Computed values

Formula	Space group	System	Theory	Result	measured
La3Tl5	Cmcm	(001) facet	r2SCAN	surface energy 0.8 J/m²	-
CuGeP2	I-42d	-	r2SCAN	net magnetic moment 0.0 μB per atom	-
TcRhAlSi	Pmma	-	r2SCAN	net magnetic moment 0.0 μB per atom	-
BaAg2	Imma	-	PBEsol	density 7.31 g/cm³; states at Fermi level 0.34 per eV per atom	-
Si: silicon with 1 B and 1 H added, and 3 Si removed, structure f76604	-	-	PBEsol	energy from the start 0.53 eV	-
PdCd	P4/mmm	-	PBE	net magnetic moment 0.0 μB per atom	-
Li7O2I3	I4/mmm	-	DD-r²SCANH with spin-orbit coupling	calculated band gap 6.3 eV	-
BaSr4O5	I4/m	-	r2SCAN	electronic permittivity by r2SCAN 3.61	-
Ge, doped with 10^20.15 cm⁻³ Ga, grown at 750 °C	-	-	HSE (25% exact exchange in Si, 33% in Ge)	acceptor level 0.00983 eV	-
NaBaI3	R-3	-	r²SCAN+U ΔSCF, scaled to measurement	estimated energy of Eu²⁺'s lowest 4f-5d absorption 3.00 eV	-
AgCuAl2Te4	I-42m	-	HSE06+D3	calculated least direct gap 1.65 eV; density 5.52 g/cm³; energy above competing phases 23 meV/atom	-
HgTh(AsO4)2	I-4	-	r²SCAN+rVV10, averaged at 300 K	mean hole mass 4.27 mₑ	-
Ca2Y3Pb3	P6_3/mcm	-	PBE	density 6.56 g/cm³; cohesive energy 3.70 eV/atom; states at Fermi level 0.42 per eV per atom	-
BaScSn	I4/mmm	face: (0 0 1)	PBE	share of the equilibrium shape on {001} 57 %	-
Th3O4Se2	I4/mmm	-	r²SCAN+rVV10	net magnetic moment 0.0 μB per atom	-
TiC electrode on a bilayer dielectric of 1.8-nm-thick HfO2 and 0.7-nm-thick SiO2 with 1 nitrogen atom(s) in the oxygen plane and 4 hafnium atom(s) in the contact plane	-	-	PBEsol	work of separation 5.43 J/m²	-
RuAl (B2) under conditions of aluminum richness 0.8	-	-	PBE	mean work function 3.23 eV; mean surface stress -1.87 N/m	-
YCuS2	Pnma	-	r²SCAN+rVV10	net magnetic moment 0.0 μB per atom	-
Al knocked out of GaAs at +2.5% strain	-	-	PBEsol	pair's relaxation volume 0.834 Å³	-
K3Sb	P63/mmc	(10-10) surface	r²SCAN+rVV10	surface energy 0.3 J/m²	-
Cu2ZnHfTe4	P-42m	-	HSE06	calculated band gap 1.7 eV	-
NpO3 (neptunium(VI) oxide)	Pnma	-	r2SCAN	formation energy -3.0 eV per atom	-
Y2O2Se (yttrium oxyselenide)	P-3m1	-	HSE06	calculated least direct gap 3.38 eV; density 5.58 g/cm³; energy above competing phases -79 meV/atom	-
Th2N2Te	I4/mmm	-	r²SCAN+rVV10	net magnetic moment 0.0 μB per atom	-
Ba2ZnAs2	Ibam	-	r²SCAN+rVV10	volume 30 Å³ per atom	volume 30.14 Å³/atom (200 K, diffraction)
KSnCl3 (potassium tin trichloride)	Pnma	-	DD-RSH-CAM with spin-orbit coupling	calculated band gap 4.9 eV	-
Si2O3S	Ima2	start: r²SCAN	G0W0@r²SCAN	least direct gap by G0W0 from r2SCAN 7.87 eV; excess of the least direct gap over the band gap by G0W0 from r2SCAN 0.04 eV	-
SmPdAl	P-62m	-	r2SCAN	volume 21 Å³ per atom	-
K3Au3As2	R-3m	-	HSE06	calculated least direct gap 1.39 eV	-
ScNi2Zn	Fm-3m	-	r2SCAN	net magnetic moment 0.0 μB per atom	-
PdS6Cl2	Cmce	-	vdW-DF3-opt2	formation energy -0.2 eV per atom	-
Y3Nb2Si3	P6_3/mcm	-	PBE	formation energy -0.6 eV per atom	-